Calculated properties

r²SCAN predicts that Sr<sub>2</sub>ZrGeO<sub>6</sub> (space group Fm-3m) has a heat of formation of -3.10 eV per atom.

When ZnGeN2 (Pna21) is measured, the volume is 11.40 Å³/atom (diffraction). PET-OMat-S (machine-learned potential) predicts that zinc germanium nitride (space group P3m1) has a volume per atom of 12.0 Å3/atom.

GGA-PBEsol gives hafnium mononitride (space group P6<sub>3</sub>/mmc) (P63/mmc starting geometry) an electronic DOS in a window of about ±0.2 eV centered on the Fermi energy of 0.252 states/eV per atom and a mean carrier speed at the Fermi energy of 5.122 10⁵ m/s.

SevenNet-0 (machine-learned potential) predicts that Zn<sub>5</sub>HgS<sub>6</sub> (space group P3m1) has a compression modulus of 66 GPa.

SCAN gives simple cubic tin (pressure: 2 GPa) an electronic DOS in a window of about ±0.2 eV centered on the Fermi energy of 0.520 states/eV per atom and a mean carrier speed at the Fermi energy of 13.90 10⁵ m/s.

rev-vdW-DF2 predicts that NiZnO<sub>4</sub> (space group Amm2) (fixed NiCdO<sub>4</sub> cell) has a magnetization M of 0.03 μ_B/atom.

GGA-PBE gives ScSn3Si4 (space group Pm-3m) (on the lattice of ScSn3As4) (remark: doubtful) an electronic DOS in a window of about ±0.2 eV centered on the Fermi energy of 0.644 states/eV per atom.

GGA-PBEsol gives caesium niobate (space group Amm2) (remark: doubtful: it includes the strain energy of another functional's geometry) a heat of formation of -2.45 eV per atom.

GGA-PBE gives an ultrathin sheet of Ba<sub>3</sub>SO<sub>6</sub> a calculated smallest direct gap of 3.034 eV.

RPBE predicts that Al<sub>2</sub>S<sub>2</sub>Se (space group P-3m1) has a hole effective mass (harmonic mean over directions) of 0.661 m_0.

rev-vdW-DF2 predicts that ZnSnGe<sub>2</sub>O<sub>4</sub> (space group I4mm) has a heat of formation of -1.31 eV per atom.

Experimentally, unstrained ZrTiO4 (alloy, Pbcn) has a band gap of 3.65 eV (diffuse reflectance at room temperature). GW (G₀W₀@PBE) predicts that zirconium titanate (space group I-4m2) (under biaxial strain of +2% in the (001) plane, other dimensions fixed) has a calculated smallest direct gap of 3.835 eV.

In experiments on TiCu (amorphous), the Young's modulus is 96.7 GPa (293 K). EAM (force field) predicts that TiCu (space group R-3m) (remark: doubtful: it relaxed to a cell whose proportions differ from the given one's by over 8%) has a G<sub>H</sub> of 29.03 GPa, an aggregate Young's modulus Y (VRH) of 78.66 GPa, an elastic stiffness coefficient c<sub>11</sub> of 159.9 GPa, an elastic stiffness coefficient c<sub>12</sub> of 71.08 GPa, an elastic stiffness coefficient c<sub>13</sub> of 51.71 GPa and an elastic stiffness coefficient c<sub>33</sub> of 147.3 GPa.

PBE+SOC gives GaInN<sub>2</sub> (space group P4/mmm) (fixed GaScN<sub>2</sub> cell) (remark: doubtful) an electronic DOS in a window of about ±0.2 eV centered on the Fermi energy of 0.090 states/eV per atom.

GGA-PBEsol predicts that Pb<sub>2</sub>TeSeO<sub>6</sub> (space group Pm) (under uniaxial strain of -2% in the [010] direction) has a maximum distance from O to its first-shell neighbors of 1.898 Å and a strain averaged over the two transverse directions of 0.554 %.

GGA-PBE gives NbTaB<sub>2</sub> (space group P4/mmm) an elastic stiffness coefficient c<sub>13</sub> of 86.05 GPa, an elastic stiffness coefficient c<sub>33</sub> of 566.3 GPa, an elastic stiffness coefficient c<sub>44</sub> of 124.7 GPa, a Poisson's ratio ν<sub>H</sub> in the Hill approximation of 0.229, a polycrystalline longitudinal sound velocity of 6.772 km s⁻¹ and a S-wave velocity of the polycrystalline material of 4.013 km s⁻¹.

r2SCAN+rVV10 gives AuO2 (space group P42/mnm) an electronic DOS in a window of about ±0.2 eV centered on the Fermi energy of 0.290 states/eV per atom.

GGA-PBEsol predicts that BaSrTi2O6 (space group R3m) (+1% biaxial strain in the (0001) plane) (remark: without LO-TO splitting) has an ω<sub>max</sub>(Γ) of 780 cm-1.

DFT-LDA predicts that CuFeI<sub>4</sub> (space group Cm) ((001)-plane biaxial strain: -3%) (remark: doubtful) has an energy difference ΔE with respect to the unstrained lattice of 11.77 meV atom⁻¹ and a mean in-plane stress (negative in compression) of -2.515 GPa.

In experiments on SrTiO3 (perovskite), the band gap is 3.2 eV (indirect, approximate). HSEsol gives STO (space group P4mm) a calculated band gap E<sub>g</sub> of 3.24 eV.

MACE-MPA-0 (machine-learned potential) predicts that La<sub>2</sub>BiAlO<sub>6</sub> (space group P4/mmm) (pressure: 3 GPa) has a volume per atom of 13.9 Å3/atom.

In the lab, Li3Pb (Fm-3m) shows a volume of 18.69 Å³/atom (diffraction). revTPSS predicts that Li3Pb (space group Fm-3m) has a volume per atom of 18.6 Å3/atom.

In experiments on unstrained ZnS (sphalerite, F-43m), the band gap is 3.6 eV. GGA-PBE gives sphalerite (zinc sulphide) ((111)-plane biaxial strain: +0.5%) a calculated band gap E<sub>g</sub> of 2.09 eV.

WC gives cubic Cs3Sb (space group Fm-3m) a CBM effective mass of 0.15 m_0.

HSE03 gives Ga<sub>4</sub>PSb<sub>3</sub> (space group P-4m2) (fixed In<sub>4</sub>PSb<sub>3</sub> cell) a calculated band gap E<sub>g</sub> of 0.00 eV.

GGA-PBEsol gives Ba<sub>3</sub>ZrTi<sub>2</sub>O<sub>9</sub> (space group Cmm2) ((100)-plane biaxial strain: +1.6%) an energy difference ΔE with respect to the unstrained lattice of 5.446 meV atom⁻¹ and a mean in-plane stress (negative in compression) of 4.229 GPa.

SevenNet-l3i5+D3(BJ) (machine-learned potential) gives Na<sub>3</sub>LiBrCl<sub>3</sub> (space group Ima2) a volume per atom of 27.3 Å3/atom.

When unstrained LaAlO3 (Pm-3m) is measured, the volume is 11.08 Å³/atom (diffraction). revPBE+D3(BJ) predicts that cubic LAO (space group Pm-3m) ((001)-plane biaxial strain: -1%) has a volume per atom of 10.7 Å3/atom.

GGA-PBE predicts that MnGaGe (space group P4/nmm) ((100)-plane biaxial strain: +0.5%) (remark: doubtful) has a spin polarisation near the Fermi level of -12.97 %.

Experimentally, TiAu (Pmma) has an ordered moment of 0.15 μB (for Ti, at 2 K, by neutron diffraction, on a polycrystal). GGA-PBE predicts that TiAu (space group Pm-3m) (fixed TiPt cell) has an electronic DOS in a window of about ±0.2 eV centered on the Fermi energy of 1.336 states/eV per atom, a mean carrier speed at the Fermi energy of 2.818 10⁵ m/s, a spin polarisation near the Fermi level of 23.07 % and a maximum spin magnetic moment on a single atom of 0.424 Bohr magnetons.

PET-OMat-S (machine-learned potential) predicts that ZrNbW<sub>2</sub>N<sub>4</sub> (space group Pmm2) has a compression modulus of 331 GPa.

SevenNet-l3i5 (machine-learned potential) gives Sr<sub>2</sub>ZrTiO<sub>6</sub> (space group P4/mmm) an elastic stiffness coefficient c<sub>44</sub> of 79.44 GPa.